{"formula": "ordered AuAlTe1.5Se0.5", "sg": "C2, #5", "xc": "HSE06 hybrid DFT", "calculated minimum direct energy gap [eV]": 1.14}
{"formula": "ordered Sn0.5Si0.5O2", "sg": "I-4, #82", "xc": "HSE06 hybrid DFT", "calculated minimum direct energy gap [eV]": 5.43, "D_calc [g/cm³]": 3.17}
{"formula": "ordered Sr0.75Ca0.25ClF", "sg": "P4mm, #99", "xc": "HSE06 hybrid DFT", "calculated minimum direct energy gap [eV]": 7.17, "calculated energy gap including spin-orbit interaction [eV]": 7.12, "D_calc [g/cm³]": 3.72, "formation energy with respect to competing phases [meV/atom]": 12}
{"formula": "orthorhombic sodium tantalate", "sg": "Pnma, #62", "xc": "HSE06 hybrid DFT", "calculated minimum direct energy gap [eV]": 4.17, "D_calc [g/cm³]": 7.12, "formation energy with respect to competing phases [meV/atom]": -51, "observed": "band gap = 4.0 eV (perovskite, approximate), density = 7.127 g/cm³ (single crystal)"}
{"formula": "Ag2HgSiTeSe3", "sg": "Cm", "xc": "r2SCAN+rVV10", "calculated minimum direct energy gap [eV]": 0.37}
{"formula": "Ba2YInSe5", "sg": "Cmc2_1, #36", "xc": "HSE06 hybrid DFT", "calculated minimum direct energy gap [eV]": 2.04, "calculated energy gap including spin-orbit interaction [eV]": 1.92, "observed": "band gap = 2.31 eV (powder, diffuse reflectance)"}
{"formula": "K2HgSnS4", "sg": "I-42m, #121", "xc": "HSE06 hybrid DFT", "calculated minimum direct energy gap [eV]": 2.96, "calculated energy gap including spin-orbit interaction [eV]": 2.94}
{"formula": "Bi2SeS2", "sg": "Pnma, #62", "xc": "HSE06 hybrid DFT", "calculated minimum direct energy gap [eV]": 1.91, "calculated energy gap including spin-orbit interaction [eV]": 1.23}
{"formula": "GdBiS3", "sg": "Pnma, #62", "xc": "HSE06 hybrid DFT", "calculated minimum direct energy gap [eV]": 2.51}
{"formula": "Ca4Al6O13", "sg": "I-43m", "xc": "HSE06 hybrid DFT", "calculated minimum direct energy gap [eV]": 5.62}
{"formula": "AsSe2", "sg": "C2/m, #12", "xc": "HSE06 hybrid DFT", "calculated minimum direct energy gap [eV]": 1.20}
{"formula": "chalcopyrite magnesium germanium arsenide", "xc": "r2SCANh", "calculated minimum direct energy gap [eV]": 1.72, "calculated energy gap including spin-orbit interaction [eV]": 1.66, "D_calc [g/cm³]": 4.19, "formation energy with respect to competing phases [meV/atom]": 5}